* TiMoTe$_{4}$, two-dimensional crystal: rev-vdW-DF2 ΔE$_{f}$ -0.2 eV atom⁻¹
* HfZr$_{3}$O$_{8}$ in C2/m, under an applied pressure of 16 GPa: r²SCAN computed electronic band gap 4.1 eV
* W$_{2}$Mo$_{2}$SSe$_{7}$ in P3m1, biaxially strained by -2.4% in the (0001) plane: GFN1-xTB (tight binding) computed electronic band gap 0.5 eV
* LiGaGe in P63mc, -2% biaxial strain in the (0001) plane: CHGNet 0.3.0 (machine-learned potential) atomic volume 18 A^3/atom; vs measured: unstrained LiGaGe (P63mc): volume = 17.07 Å³/atom (diffraction)